Within DFT (PBEsol), MnP-type palladium monogermanide (Pnma, No. 62) is found to have a bulk modulus of 145 GPa.
Within r2SCAN+rVV10, orthorhombic LaRuGa$_2$ (Cmcm, No. 63) is found to have a bulk modulus of 93 GPa.
Within r2SCAN meta-GGA, sillenite PbBi$_{12}$O$_{20}$ is found to have a bulk modulus of 59 GPa.
Within r2SCAN meta-GGA, orthorhombic Cu$_4$Au$_3$Al (Immm, No. 71) is found to have a bulk modulus of 156 GPa.
triclinic ordered NiGe$_{0.125}$Si$_{0.875}$ (P$\bar{1}$, No. 2) was studied in r2SCAN meta-GGA, where its bulk modulus equals 176 GPa.
rhombohedral DyBi$_3$O$_6$ (R$\bar{3}$, No. 148) was studied in r2SCAN meta-GGA, where its bulk modulus equals 54 GPa.
Within r2SCAN meta-GGA, tetragonal MnPd$_3$Cu$_4$ (P4/mmm, No. 123) is found to have a bulk modulus of 160 GPa.
Within r2SCAN+rVV10, Mg2CdZn2Se5 (Imm2) is found to have a bulk modulus of 57 GPa.
Mg4AuTi5O16 (P1) was studied in r2SCAN meta-GGA, where its bulk modulus equals 126 GPa.
ZrVW (Imma) was studied in r2SCAN meta-GGA, where its bulk modulus equals 176 GPa.
Within r2SCAN meta-GGA, half-Heusler MgPtSb is found to have a bulk modulus of 105 GPa.
Within r2SCAN meta-GGA, epsilon-vanadyl phosphate (Cc, No. 9) is found to have a bulk modulus of 58 GPa.
Within r2SCAN meta-GGA, orthorhombic TiIrSi (Pnma, No. 62) is found to have a bulk modulus of 226 GPa.
Within r2SCAN meta-GGA, RbGa7 (R-3m) is found to have a bulk modulus of 46 GPa.
hexagonal BaAg$_5$ (P6/mmm, No. 191) was studied in DFT (PBEsol), where its bulk modulus equals 71 GPa.
CdMnCr4S8 (F-43m) was studied in r2SCAN meta-GGA, where its bulk modulus equals 88 GPa.
tetragonal SrRhGa$_4$Ge$_2$ (P4/mmm, No. 123) was studied in r2SCAN meta-GGA, where its bulk modulus equals 80 GPa.
Within r2SCAN meta-GGA, Bi3Ta12MoO36 (P1) is found to have a bulk modulus of 96 GPa.
Within r2SCAN meta-GGA, Au6CdIn (Amm2) is found to have a bulk modulus of 131 GPa.
Within r2SCAN meta-GGA, tetragonal Nb$_3$Ru$_4$Zn (P4/mmm, No. 123) is found to have a bulk modulus of 245 GPa.
Within r2SCAN meta-GGA, orthorhombic Co$_{47}$Ga$_{16}$Sb (Fmm2, No. 42) is found to have a bulk modulus of 178 GPa.
Within r2SCAN+rVV10, hexagonal Hf$_4$SnC$_3$ (P6$_3$/mmc, No. 194) is found to have a bulk modulus of 188 GPa.
Ca5Al2Sb6 (Pbam) was studied in r2SCAN meta-GGA, where its bulk modulus equals 43 GPa. When Ca5Al2Sb6 (Pbam) is measured, the bulk modulus is 39.4 GPa (polycrystal, 300 K, ultrasonic sound velocities).
Sr2PaO4 (Pbam) was studied in r2SCAN+rVV10, where its bulk modulus equals 106 GPa.
CuHgSeCl (Pbam) was studied in r2SCAN meta-GGA, where its bulk modulus equals 35 GPa.
antiperovskite Mg3AsN (Pm-3m) was studied in r2SCAN meta-GGA, where its bulk modulus equals 95 GPa.
Within r2SCAN meta-GGA, rhombohedral Sc$_2$S (R$\bar{3}$m, No. 166) is found to have a bulk modulus of 76 GPa.
Within r2SCAN meta-GGA, Cu7Mn11O24 (P1) is found to have a bulk modulus of 171 GPa.
AgIn8 (I4/mmm) was studied in r2SCAN meta-GGA, where its bulk modulus equals 46 GPa.
Within r2SCAN meta-GGA, cubic Ta$_3$Cd$_2$N (P4$_1$32, No. 213) is found to have a bulk modulus of 203 GPa.
Within r2SCAN+rVV10, orthorhombic Cu$_{16}$Cd$_8$Sn$_7$ReTe$_{16}$S$_{16}$ (Fmm2, No. 42) is found to have a bulk modulus of 62 GPa.
orthorhombic Y$_3$Rh$_2$Si$_3$ (Cmcm, No. 63) was studied in r2SCAN meta-GGA, where its bulk modulus equals 115 GPa.